Calculated properties

- Mo2S3Se (space group R3m): GFN1-xTB (tight binding) (remark: doubtful: it relaxed to a cell whose proportions differ from the given one's by over 8%) V/N 18.3 Å³ per atom
- Si3C2Ge (space group P6_3mc): PET-OMat-S (machine-learned potential) V/N 13.2 Å³ per atom
- MoAg (space group Cmmm): PBEsol V/N 15.8 Å³ per atom
- Cu4In3Sn (space group Pmm2), -2.4% uniaxial strain along [001]: MACE-MPA-0 (machine-learned potential) V/N 18.3 Å³ per atom
- PdCdIn8 (space group C222): SevenNet-l3i5 (machine-learned potential) V/N 26.0 Å³ per atom
- rocksalt CaTe, +2% uniaxial strain along [001]: PET-MAD-S 1.6 (machine-learned potential) V/N 33.0 Å³ per atom [expt.: unstrained CaTe (Fm-3m): volume = 31.93 Å³/atom (diffraction)]
- Ti2HgC2 (space group P4mm), -0.75% uniaxial strain along [110]: PBE V/N 17.1 Å³ per atom
- HfTe2 (space group P-3m1): PBE+D3(BJ) V/N 28.4 Å³ per atom
- PbZn2PSb (space group P4mm), at 3 GPa: PBE V/N 24.3 Å³ per atom
- alpha-quartz SiO2 (space group P3121), +1% biaxial strain in the (11-20) plane: LDA V/N 11.6 Å³ per atom [expt.: unstrained SiO2 (P3221): volume = 12.56 Å³/atom (diffraction)]
- B2AsSb (space group P3m1), -2.4% biaxial strain in the (0001) plane: PBE V/N 15.4 Å³ per atom
- TiVO4 (space group I-4m2), +1.2% uniaxial strain along [001]: PBE V/N 11.4 Å³ per atom
- ZnScGaC2 (space group P-4m2): PBEsol V/N 13.6 Å³ per atom
- layered LiCoO2 (space group R-3m), +0.5% uniaxial strain along [0001]: PBE V/N 8.2 Å³ per atom [expt.: unstrained LiCoO2 (R-3m): volume = 8.06 Å³/atom (diffraction)]
- HgZnS2 (space group Cm), +1.6% biaxial strain in the (001) plane: PET-MAD-S 1.6+D3(BJ) (machine-learned potential) V/N 22.5 Å³ per atom
- FeZnB8 (space group C2/m): PBEsol V/N 7.9 Å³ per atom
- defect chalcopyrite ZnIn2Se4, +0.75% biaxial strain in the (001) plane: r2SCAN V/N 27.7 Å³ per atom [expt.: unstrained ZnIn2Se4 (I-4): volume = 26.60 Å³/atom (diffraction)]
- NbAl12 (space group Im-3): PET-OMat-S (machine-learned potential) V/N 17.4 Å³ per atom
- RhIr5Al6 (space group P4/mmm): MACE-MPA-0 (machine-learned potential) V/N 13.6 Å³ per atom
- Sr4CuCoN4 (space group C2/m): PBEsol V/N 17.6 Å³ per atom
- kochkarite (PbBi4Te7), +0.8% uniaxial strain along [11-20]: GFN1-xTB (tight binding) V/N 30.3 Å³ per atom
- zavaritskite (BiOF) (space group P4/nmm): SevenNet-l3i5+D3(BJ) (machine-learned potential) V/N 14.6 Å³ per atom [expt.: volume = 14.66 Å³/atom (diffraction)]
- Cd2SSe (space group R3m): SevenNet-l3i5 (machine-learned potential) V/N 28.0 Å³ per atom
- FeCo3 (space group Pm-3m): PET-OMat-S (machine-learned potential) V/N 11.1 Å³ per atom